First-principles data

[rVV10] selenium (Se) in Cmme, at 6 GPa: mean atomic volume = 22.4 Å³ per atom [lab value: Se (P21/c) at ambient pressure: volume 29.25 Å³/atom (150 K, diffraction)]
[hybrid DFT (HSE06)] Zr₄AsSe₅ in C2/m, ε_biax = -1.2% in the (001) plane: calculated band gap E_g = 0.00 eV
[PBEsol+DMFT] Mg3Y2Co2 in C2/m: largest long-lived d-shell local moment in the paramagnetic state = 0.247 μ_B, largest equal-time local magnetic moment of any d shell = 1.419 μ_B, mass enhancement factor = 1.300
[TASK] La₂Pt₄InPb₃ in P-4m2 (remark: doubtful): reflectance R at λ = 589 nm = 56.01 %, extinction coefficient at 589 nm = 3.247
[DSH] chlorothiazide form I (C₇H₆ClN₃O₄S₂): calculated smallest valence-to-conduction band gap at the same k-point = 6.240 eV
[DFT-PBEsol] Cs₂PdTeO₆ in P-3m1: E_f = -1.23 eV per atom
[SCAN+rVV10] 1T-TaS2 in P-3m1: E_f = -1.17 eV per atom [lab value: TaS2 (hexagonal): formation enthalpy -354 kJ/mol (298 K)]
[hybrid DFT (HSE06)] MgBe₃Ge₄P₈ in C2, ε_biax = -2.25% in the (001) plane: calculated smallest valence-to-conduction band gap at the same k-point = 1.463 eV, hole eff. mass (directional harmonic avg.) = 0.315 m_e, average in-plane stress (tensile positive) = -4.554 GPa